Calculated properties

[PET-OMat-S (machine-learned potential)] ScGaN2 in R-3m: enthalpy of formation = -0.97 eV/atom
[HSE06@PBE] CdHgS2 in P3m1, +2% strain along the [0001] axis, no transverse cell relaxation: calculated band gap E_g = 1.07 eV
[GGA-PBE] Ga6PNAs3Sb in Cm, (010) plane strained biaxially by +1%, remaining dimensions unchanged: density of electronic states g(E) within roughly 0.4 eV on either side of the Fermi level = 0.092 states/eV per atom, strain energy E_s = 2.215 meV atom⁻¹, average in-plane stress (tensile positive) = 1.548 GPa
[GGA-PBEsol] LuBiAl2O6 in R3, (0001) plane strained biaxially by +2.4%, remaining dimensions unchanged: directionally averaged hole effective mass (harmonic mean) = 1.717 mₑ
[r2SCAN+rVV10] GeSb2Se2Te2, two-dimensional structure: calculated band gap E_g = 0.59 eV
[GFN1-xTB (tight binding)] hexagonal InN, +1.5% (10-10) biaxial strain: strain energy E_s = 3.061 meV atom⁻¹, average in-plane stress (tensile positive) = 1.851 GPa
[rev-vdW-DF2] GeTe in F-43m: average volume per atom = 37.8 Å3/atom [measured: GeTe (Fm-3m): volume = 27.16 Å³/atom (diffraction)]
[rev-vdW-DF2] Sn2SiS4 in P21/c, uniaxial strain ∥ [010]: +3%: directionally averaged hole effective mass (harmonic mean) = 1.484 mₑ, strain energy E_s = 1.518 meV atom⁻¹, tension-positive uniaxial stress = 0.714 GPa
[PBE+rVV10L] hexagonal NiSe in P63/mmc, -2% biaxial strain in the (0001) plane: calculated band gap E_g = 0.00 eV
[GGA-PBEsol] TiTaNbAl9 in Fmm2: density of electronic states g(E) within roughly 0.4 eV on either side of the Fermi level = 0.273 states/eV per atom
[GGA-PBEsol] Mn2Ni4CdGa in R-3m: enthalpy of formation = -0.10 eV/atom
[GGA-PBE] Hg2ZnTe3 in Imm2, -0.75% uniaxial strain along [100]: strain energy E_s = 0.265 meV atom⁻¹, tension-positive uniaxial stress = -0.313 GPa
[GGA-PBE] Cd5HgSe6 in Cm: calculated band gap E_g = 0.36 eV
[PBE+D3] PbSnBr6 in R3: average volume per atom = 34.7 Å3/atom
[Stillinger-Weber (force field)] Cd3ZnSe4 in P3m1, -2.25% (0001) biaxial strain: strain energy E_s = 10.58 meV atom⁻¹, average in-plane stress (tensile positive) = -2.932 GPa
[GGA-PBEsol] Ru4PbSi3 in R3: compression modulus = 194 GPa
[r²SCAN] WMoSTe3 in P3m1 (remark: doubtful: it includes the strain energy of another functional's geometry): enthalpy of formation = -0.30 eV/atom
[PET-OMat-S (machine-learned potential)] TiPdNi2Si4 in Pm: minimum optical phonon frequency ω_min at the Γ point (imaginary modes negative) = 122.1 1/cm
[PET-MAD-S 1.6 (machine-learned potential)] Ag3NbS4 in P-43m (remark: without LO-TO splitting): highest Γ-point phonon frequency = 387 1/cm
[PET-OMat-S (machine-learned potential)] zincblende AlP in F-43m, -1% (001) biaxial strain: strain energy E_s = 1.739 meV atom⁻¹, average in-plane stress (tensile positive) = -1.325 GPa
[r²SCAN] Ti3V2Si3 in P63/mcm, +3% (10-10) biaxial strain: density of electronic states g(E) within roughly 0.4 eV on either side of the Fermi level = 0.642 states/eV per atom, strain energy E_s = 23.73 meV atom⁻¹, average in-plane stress (tensile positive) = 8.911 GPa
[GGA-PBE] zincblende GaP (remark: without LO-TO splitting): highest Γ-point phonon frequency = 345 1/cm [measured: highest zone-centre phonon = 366 cm⁻¹ (300 K, infrared reflectivity)]
[r2SCAN+D3(BJ)] NbS2Cl2 in C2/m: a-axis lattice constant = 6.246 Å, b = 11.09 Å, cell parameter along the c axis = 6.634 Å, theoretical density = 3.526 g/cm^3, mean distance to the closest neighbouring atom = 2.322 Å, conventional-cell β = 110.9 ° [measured: a = 6.278, b = 11.091, c = 6.693 Å (crystal structure determination, on the paper's own axes), density = 3.45 g/cm³ (monoclinic, X-ray density)]
[PBE+D3(BJ)] GaBNAs in P-6m2, -1% uniaxial strain along [11-20]: minimum optical phonon frequency ω_min at the Γ point (imaginary modes negative) = 25.60 1/cm